When rubidium hexafluoroscandate (P2$_{1}$/c) is calculated with DFT (r2SCAN), the E$_{form}$ is -3.5 eV per atom.
When Ti$_{2}$SiO$_{5}$ (I4$_{1}$/amd) is calculated with r2SCAN+U, the E$_{form}$ is -3.2 eV per atom.
We ran r2SCAN+rVV10 on ThHgPo$_{3}$ (Cmcm) and found that its E$_{form}$ is -0.6 eV per atom.
When Cs2PdBr5 (I4/mmm) is calculated with r2SCAN+rVV10, the E$_{form}$ is -1.3 eV per atom.
When NaV2F6 (Pc) is calculated with r2SCAN+U, the E$_{form}$ is -3.1 eV per atom.
We ran DFT (r2SCAN) on HgHf(BO$_{3}$)$_{2}$ (R$\bar{3}$) and found that its E$_{form}$ is -2.5 eV per atom.
When K2CrCl4 (Cmce) is calculated with r2SCAN+U, the E$_{form}$ is -1.9 eV per atom. Measurements on K2CrCl4 (phase not stated) find a formation enthalpy of -303.6 kcal/mol.
We ran optB86b-vdW on Ba$_{2}$SbI (R$\bar{3}$m) and found that its E$_{form}$ is -1.5 eV per atom.
When UAsTe (P4/nmm) is calculated with DFT (r2SCAN), the E$_{form}$ is -1.0 eV per atom.
We ran DFT (r2SCAN) on RhZn$_{3}$ (I4/mmm) (spin-unpolarized) and found that its E$_{form}$ is -0.4 eV per atom.
We ran DFT (r2SCAN) on Mn$_{4}$Si (R$\bar{3}$m) and found that its E$_{form}$ is 0.0 eV per atom.
We ran DFT (r2SCAN) on lutetium phosphate (I4$_{1}$/a) and found that its E$_{form}$ is -3.2 eV per atom. Measurements on LuPO4 (I41/amd) find a formation enthalpy of -1956 kJ/mol (powder, 298.15 K, oxide-melt solution calorimetry).